Calculated properties

MACE-MPA-0 (machine-learned potential) gives Ta3WSi8 [Immm] a shear modulus (Hill average) of 137.6 GPa and a Young's modulus (Hill average) of 340.3 GPa. PET-MAD-S 1.6 (machine-learned potential) predicts that K2FCl [P4/mmm] has a shear modulus (Hill average) of 13.60 GPa, a Young's modulus (Hill average) of 34.25 GPa, an elastic constant C11 of 41.19 GPa, an elastic constant C12 of 21.93 GPa, an elastic constant C13 of 7.98 GPa and an elastic constant C33 of 55.27 GPa. PBE gives Sn2Ge3Si3 [P3m1] a shear modulus (Hill average) of 36.67 GPa, a Young's modulus (Hill average) of 90.99 GPa, an elastic constant C11 of 107.2 GPa, an elastic constant C12 of 38.55 GPa, an elastic constant C13 of 24.50 GPa and an elastic constant C33 of 138.0 GPa. PBE predicts that In6P2NAs3 [P31m] (remark: doubtful) has a shear modulus (Hill average) of 26.36 GPa, a Young's modulus (Hill average) of 68.78 GPa, an elastic constant C11 of 94.23 GPa, an elastic constant C12 of 46.74 GPa, an elastic constant C13 of 32.13 GPa and an elastic constant C33 of 117.9 GPa. Stillinger-Weber (force field) predicts that CdZnS2 [P3m1] has a shear modulus (Hill average) of 37.75 GPa, a Young's modulus (Hill average) of 97.76 GPa, an elastic constant C11 of 138.8 GPa, an elastic constant C12 of 52.78 GPa, an elastic constant C13 of 49.37 GPa and an elastic constant C33 of 134.0 GPa. PET-OMat-S (machine-learned potential) gives CaNiCl5 [C2/c] a shear modulus (Hill average) of 9.88 GPa and a Young's modulus (Hill average) of 26.38 GPa. MACE-MPA-0 (machine-learned potential) predicts that NaCl-type CdS has a shear modulus (Hill average) of 30.65 GPa, a Young's modulus (Hill average) of 80.40 GPa, an energy relative to the wurtzite structure of 137.2 meV/atom, a Poisson's ratio (Hill average) of 0.312, a longitudinal speed of sound in a polycrystal of 4.414 km/s and a transverse speed of sound in a polycrystal of 2.309 km/s. In the lab, CdS (P63mc) shows a Poisson's ratio of 0.364 (isotropic average of measured elastic constants). In the lab, CdS (hexagonal, P63mc) shows a shear modulus of 15 GPa (293 K, polycrystal average from single-crystal data) and a Young's modulus of 42 GPa (polycrystal, 293 K). In the lab, CdS (hexagonal, class 6mm, P63mc) shows a transverse speed of sound of 1800 m/s (piezoelectrically stiffened shear mode v4D). In the lab, CdS (wurtzite, P63mc) shows a longitudinal speed of sound of 4.24 km/s. PET-OMat-S (machine-learned potential) gives Co2Pt2GeSi3 [Pm] a shear modulus (Hill average) of 74.38 GPa, a Young's modulus (Hill average) of 194.9 GPa, a Poisson's ratio (Hill average) of 0.310, a longitudinal speed of sound in a polycrystal of 5.211 km/s, a transverse speed of sound in a polycrystal of 2.732 km/s and an elastic Debye temperature of 378.8 K.